DFT results

| compound | symmetry | system | functional | remark | result | lab value |
|---|---|---|---|---|---|---|
| orthorhombic RuCoAl | Cmcm | +1.6% biaxial strain in the (001) plane, other dimensions held | PBEsol | - | net magnetization 0.67 Bohr magnetons per atom | - |
| hexagonal Zr2TiN | P63/mmc | - | PET-OMAD-S (machine-learned potential) | without LO-TO splitting | top zone-centre optical mode 500 cm-1 | - |
| trigonal AlSiP | P3m1 | -4.5% biaxial strain in the (0001) plane | PET-MAD-S 1.6+D3(BJ) (machine-learned potential) | - | strain energy per atom 53.53 meV per atom; mean in-plane stress σ∥ (positive = tensile) -10.16 GPa | - |
| orthorhombic Ti2Ru | Cmcm | - | PBEsol | - | density of states within about 0.2 eV of the Fermi energy 0.795 states/eV per atom; (ρλ)_avg over directions 10.67 10⁻¹⁶ Ω m²; relative total energy (P4/mmm phase taken as zero) -28.27 meV per atom | - |
| tetragonal Hf2Si | I4/mcm | +2.4% biaxial strain in the (001) plane, other dimensions held | PET-OMAD-S (machine-learned potential) | - | strain energy per atom 18.79 meV per atom; mean in-plane stress σ∥ (positive = tensile) 6.562 GPa | - |
| lithium niobite (LiNbO2) | - | -2% biaxial strain in the (10-10) plane | r2SCAN | - | cell parameter along the c axis 10.23 angstrom; ρ 5.939 g cm⁻³; mean distance to the closest neighbouring atom 2.074 angstrom; shortest Li–X distance (X in the first shell) 2.060 angstrom; longest Li bond length in the first coordination shell 2.107 angstrom; strain component in the direction normal to (10-10) 0.773 % | unstrained LiNbO2 (P63/mmc): a = 2.9, c = 10.46 Å (experimental value quoted from earlier work) |
| orthorhombic Nb4Mo3Pt | Pmmm | - | PBEsol | - | enthalpy of formation -0.23 eV/atom | - |
| rhombohedral ordered Ga0.5Al0.5N | R3m | -1% uniaxial strain along [11-20] | r2SCAN | - | computed VBM–CBM gap 3.17 eV | - |
| orthorhombic La2OTe2 | Ibam | - | r2SCAN+D3(BJ)-ATM | - | enthalpy of formation -2.57 eV/atom | - |
| monoclinic In2Cu | C2/c | - | optB86b-vdW | - | density of states within about 0.2 eV of the Fermi energy 0.335 states/eV per atom | - |
| TiNbGaAl | Pmmm | +2% biaxial strain in the (100) plane | AM05 | - | density of states within about 0.2 eV of the Fermi energy 0.547 states/eV per atom; ⟨vF⟩ 4.934 10⁵ m/s | - |
| orthorhombic Cu2GeSe2Te | Imm2 | - | r2SCAN-L | doubtful: it includes the strain energy of another functional's geometry | enthalpy of formation -0.21 eV/atom | - |
| rhombohedral ZnAlAsS | R3m | -3.6% biaxial strain in the (0001) plane | MS-B86bl | - | strain energy per atom 29.13 meV per atom; mean in-plane stress σ∥ (positive = tensile) -6.363 GPa | - |
| tetragonal Sc2NiAl | P4/mmm | - | MACE-MPA-0 (machine-learned potential) | - | enthalpy of formation -0.48 eV/atom | - |
| laitakarite (Bi4Se3) | - | - | LDA | without LO-TO splitting | top zone-centre optical mode 165 cm-1 | - |
| trigonal BiSc3In2N6 | P3m1 | - | rev-vdW-DF2 | - | V/N 12.7 A^3/atom | - |